Simulation summary

rhombohedral B₄C (R-3m) by MS2 => bulk modulus 242 GPa; vs experimental value: bulk modulus 255 GPa
ZrIr (Pm-3m) by r2SCAN+D4 => atomic volume 17.7 Å³ per atom; vs experimental value: volume 18.26 Å³/atom (diffraction)
SrFe12O19 (P63/mmc) by r2SCAN+D4 => site-resolved spin magnetic moment of Fe 3.82 μ_B, site-resolved spin magnetic moment of O 0.42 μ_B
perite (PbBiO₂Cl) by HSEsol => unit cell dimension a 5.579 angstrom, unit-cell parameter b 12.280 angstrom, c-axis length 5.523 angstrom; vs experimental value: a = 5.627, b = 12.425, c = 5.575 Å (diffraction, on the paper's own axes)
Tl2SnS3 (C2/m) by r2SCANh => formation energy per atom -0.51 eV atom⁻¹
Tl₃PS₄ (Pnma), structure from r2SCAN with the rVV10 vdW correction by DD-RSH-CAM with spin-orbit coupling => calculated bandgap energy 2.72 eV; vs experimental value: band gap 2.2 eV (from P K emission and absorption edges, error 0.3 eV, X-ray emission and absorption)
NbN (Fm-3m) by r2SCAN => formation energy per atom -1.11 eV atom⁻¹; vs experimental value: NbN (phase not stated): formation enthalpy -59 kcal/mol (298 K)
antifluorite Mg2Ge (Fm-3m), on the r2SCAN structure by LAK => calculated bandgap energy 0.72 eV; vs experimental value: band gap 0.57 eV (0 K, indirect)
NaYbP₂S₆ (P-1) by vdW-DF-cx => formation energy per atom -0.85 eV atom⁻¹
K₃GdF₆ (P2₁/c) by BEEF-vdW (remark: without LO-TO splitting) => ω_max(Γ) 427 cm⁻¹
LiCa₃OsO₆ (R-3c) by vdW-DF2 => site-resolved spin magnetic moment of Os 1.32 μ_B; vs experimental value: ordered moment 2.2 μB (for Os, neutron powder diffraction)
L12 FePd3 (Pm-3m) by BLYP => unit cell dimension a 3.965 angstrom; vs experimental value: a = 3.851 Å (cP4, L1_2 type)